First-principles data

Calculations on the (001) surface of CHKN2 in P212121 (outermost layer H (out of CNH), subsurface N, KC, N, K, N, CN (out of CNH) and H, from the bulk band edges) with HSE06 yield an ionization potential of 5.5 eV. Calculations on the (11-22) surface of SrGeWO6 in P312 (outermost layer a half layer of O, subsurface O, a half layer of O and SrGeW, from the bulk band edges) with HSE06 yield an ionization potential of 9.2 eV. With HSE06, we obtain for the (11-1) surface of Mg3PtO2(BO3)2 in C2/m (outermost layer O, subsurface 2 O, from the bulk band edges) an ionization potential of 7.7 eV. With r2SCAN+rVV10, we obtain for the (010) surface of TaS4 in C2/c (outermost layer S, subsurface 2 S, from the bulk band edges) an ionization potential of 4.3 eV. With HSE06, we obtain for the (130) surface of LaCuZr2N4 in Cmcm (outermost layer a half layer of Cu, subsurface LaN, from the bulk band edges) an ionization potential of 3.7 eV. Calculations on the (0001) surface of Cs3Zr7BCl20 in R-3c (outermost layer Cl, subsurface ZrCl7 (out of ZrCl12) and 3 Zr, from the bulk band edges) with r2SCAN+rVV10 yield an ionization potential of 5.9 eV. With r2SCAN+rVV10, we obtain for the (110) surface of ordered AgGaTe1.5S0.5 in C2 (outermost layer S, subsurface Ga, from the bulk band edges) an ionization potential of 5.5 eV. Calculations on the (001) surface of TlBaVO4 in Pnma (outermost layer Ba, subsurface 2 O, from the bulk band edges) with HSE06 yield an ionization potential of 5.2 eV. With HSE06, we obtain for the (110) surface of K2PdAs2 in Cmcm (outermost layer K, subsurface As, from the bulk band edges) an ionization potential of 2.5 eV. Calculations on the (111) surface of LiSCN in Pnma (ending in S (out of LiS) over LiN, S, C, C and LiN, from the bulk band edges) with HSE06 yield an ionization potential of 6.5 eV. Calculations on the (100) surface of CsOH·3H2O in P21/c (outermost layer 2 H, subsurface 2 O, from the bulk band edges) with r2SCAN+rVV10 yield an ionization potential of 6.2 eV. Calculations on the (001) surface of antiferrodistortive SrTiO3 (outermost layer SrO, subsurface TiO2, from the bulk band edges) with HSE06 yield an ionization potential of 4.4 eV. Experiment gives SrTiO3 (cubic perovskite, Pm-3m) an ionisation energy of 7.5 eV ((001) face, photoelectron spectroscopy). With r2SCAN+rVV10, we obtain for the (10-1) surface of Sr3Ge2As4 in P21/c (outermost layer Ge, subsurface GeAs, from the bulk band edges) an ionization potential of 4.0 eV. Calculations on the (001) surface of In2AlAs3 in I-4m2 (outermost layer a half layer of In, subsurface As and Al, from the bulk band edges) with r2SCAN+rVV10 yield an ionization potential of 4.8 eV. With HSE06, we obtain for the (0001) surface of InSiS3 in P-31m (outermost layer 3 S, subsurface Si, from the bulk band edges) an ionization potential of 6.7 eV. With HSE06, we obtain for the (203) surface of YZr4O9 in P1 (ending in ZrO over O, from the bulk band edges) an ionization potential of 2.8 eV.